Simulation summary

With r²SCAN+U, we obtain for MgZnNiMnTi$_{4}$O$_{12}$ in P1 an average volume per atom of 10.4 Å3/atom.
Calculations on K$_{3}$Y$_{3}$HfSe$_{8}$ in R$\bar{3}$m with r²SCAN+rVV10 yield an average volume per atom of 29.6 Å3/atom.
Calculations on BaAg$_{3}$Te$_{3}$ in P6$_{3}$/m with r²SCAN+rVV10 yield an average volume per atom of 32.5 Å3/atom.
Calculations on TiNb$_{7}$ in I4/mmm with r2SCAN meta-GGA yield an average volume per atom of 17.9 Å3/atom.
With r²SCAN+rVV10, we obtain for Ba3MnNpS6 in R-3c an average volume per atom of 25.8 Å3/atom.
With r²SCAN+rVV10, we obtain for MgGa$_{2}$Br$_{4}$ in C2/m an average volume per atom of 27.9 Å3/atom.
With r2SCAN meta-GGA, we obtain for La$_{2}$Pd$_{4}$Ge$_{3}$As in P$\bar{4}$m2 an average volume per atom of 19.6 Å3/atom.
With r²SCAN+rVV10, we obtain for Ba2CdBr6 in P21/c an average volume per atom of 32.7 Å3/atom.
Calculations on Ti$_{2}$MnSi$_{2}$ in P4/mbm with r2SCAN meta-GGA yield an average volume per atom of 14.5 Å3/atom.
With r2SCAN meta-GGA, we obtain for Gd$_{3}$AmS$_{6}$ in P2$_{1}$/m an average volume per atom of 24.2 Å3/atom.
With r²SCAN+U+rVV10, we obtain for FrNiBr$_{3}$ in P6$_{3}$/mmc an average volume per atom of 30.9 Å3/atom.
Calculations on Fe5Ge in P-3m1 with r2SCAN meta-GGA yield an average volume per atom of 12.0 Å3/atom.
Calculations on Na$_{3}$CaPu$_{2}$S$_{6}$ in C2/m with r2SCAN meta-GGA yield an average volume per atom of 23.3 Å3/atom.
With r2SCAN meta-GGA, we obtain for TbZn12 in I4/mmm an average volume per atom of 15.1 Å3/atom.
Calculations on C$_{14}$H$_{5}$AsO$_{5}$S$_{2}$W in P$\bar{1}$ with r²SCAN+rVV10 yield an average volume per atom of 13.7 Å3/atom.
Calculations on PdCu$_{2}$Zn$_{6}$ in P$\bar{6}$2m with r2SCAN meta-GGA yield an average volume per atom of 13.5 Å3/atom.
With r2SCAN meta-GGA, we obtain for ScRh$_{2}$Ga in Fm$\bar{3}$m an average volume per atom of 14.8 Å3/atom.
Experimentally, Zn2(TeO3)Cl2 (Pccn) has a volume of 19.34 Å³/atom (123 K, diffraction). Calculations on Zn$_{2}$(TeO$_{3}$)Cl$_{2}$ in Pccn with r²SCAN+rVV10 yield an average volume per atom of 18.9 Å3/atom.
With r2SCAN meta-GGA, we obtain for Co$_{2}$NiSb$_{6}$ in P$\bar{3}$1m an average volume per atom of 20.8 Å3/atom.
Calculations on Sc$_{6}$PdZn$_{5}$ in Cmmm with r2SCAN meta-GGA yield an average volume per atom of 18.4 Å3/atom.
Calculations on NiRu$_{2}$Ir$_{3}$ in C2/m with r2SCAN meta-GGA yield an average volume per atom of 13.4 Å3/atom.
With r²SCAN+rVV10, we obtain for Ba2PtS3 in Immm an average volume per atom of 26.7 Å3/atom.
With r2SCAN meta-GGA, we obtain for NbZn$_{2}$ in P6$_{3}$/mmc an average volume per atom of 14.7 Å3/atom.
Calculations on HfTiFe$_{2}$Ir$_{2}$Al$_{2}$ in P$\bar{4}$m2 with r2SCAN meta-GGA yield an average volume per atom of 13.8 Å3/atom.
Calculations on LaIr$_{2}$GaGe in P4/nmm with r2SCAN meta-GGA yield an average volume per atom of 18.7 Å3/atom.
In experiments on Pd5Sb2 (P63cm), the volume is 16.54 Å³/atom (diffraction). Calculations on Pd5Sb2 in P63cm with r2SCAN meta-GGA yield an average volume per atom of 17.0 Å3/atom.
With r2SCAN meta-GGA, we obtain for Rb$_{3}$Ac(BO$_{3}$)$_{2}$ in P$\bar{3}$m1 an average volume per atom of 17.8 Å3/atom.
With r2SCAN meta-GGA, we obtain for V$_{6}$FeGa in Amm2 an average volume per atom of 13.1 Å3/atom.
Calculations on Cs$_{2}$Ho$_{2}$PuSe$_{6}$ in C2/m with r²SCAN+rVV10 yield an average volume per atom of 34.1 Å3/atom.
Calculations on Sc$_{5}$ZrPt$_{4}$ in P4/mmm with r2SCAN meta-GGA yield an average volume per atom of 18.9 Å3/atom.
Calculations on BaLaInSe$_{4}$ in P2$_{1}$/m with r²SCAN+rVV10 yield an average volume per atom of 30.5 Å3/atom.
Calculations on Y$_{3}$Se$_{4}$ in I4/mmm with r²SCAN+rVV10 yield an average volume per atom of 26.4 Å3/atom.